Simulation summary

| Formula | Symmetry | System | Theory | Remark | Result | observed |
|---|---|---|---|---|---|---|
| Mg2BaS3(010) | #71 | 5.2 Å film | HSE06 hybrid DFT | - | γ_surf 0.36 J/m2 | - |
| GaZn5Mn2 | #55 | neutral point defect V_Zn (site 3 of 3), 32-atom cell, from the pure elements | DFT (PBEsol) | - | ΔEf 1.36 eV | - |
| Hf2Se3 | #11 | neutral point defect V_Se (5-fold site), 30-atom cell | PBE0 | doubtful | calculated maximum bandgap in the neighbourhood of the Fermi energy 0.875 eV; calculated energy gap between occupied and unoccupied states 0.875 eV | - |
| MoLaO4 | #141 | - | AM05 | - | largest single-site spin moment (m_max) 0.652 μ_B | - |
| BiNbZr2(110) | #123 | 10.4 Å film | r2SCAN+SOC | doubtful: it includes the strain energy of another functional's geometry | γ_surf 1.28 J/m2 | - |
| MgAu2Bi | P4/mmm | (110) surface, 9.7 Å film | r2SCAN meta-GGA | - | density of states within about 0.2 eV of the Fermi energy 0.318 states/eV per atom | - |
| BaAu2P4 | Fddd | - | DFT (PBEsol) | - | a-axis length 6.553 Å; b-axis lattice constant 8.731 Å; length of lattice vector c 21.44 Å; ρ 7.096 g/cm3; ⟨dNN⟩ 2.406 Å; closest atom–atom distance 2.204 Å | a = 6.517, b = 8.867, c = 21.844 Å (293 K, diffraction, on the paper's own axes) |
| Ga2BaGe2(10-11) | #164 | 13.4 Å film | BLYP | doubtful: it includes the strain energy of another functional's geometry | γ_surf 0.16 J/m2 | - |
| ordered Mg0.5Zn0.5S | #8 | - | HSE06 hybrid DFT | - | hole conductivity effective mass (directional harmonic mean) 0.535 m0 | - |
| FePd2Au | P4/mmm | - | HSE06 hybrid DFT | doubtful: the run may have ended in a false, metastable or unconverged electronic or spin state | net magnetization 0.96 μ_B/atom | - |
| ZnTi2O | #63 | - | MACE-MPA-0 (machine-learned potential) | - | ΔEf -1.40 eV per atom | - |
| antiperovskite Ca3GeN | - | - | DFT-LDA | - | density of states within about 0.4 eV of the Fermi energy 0.678 states/eV per atom | - |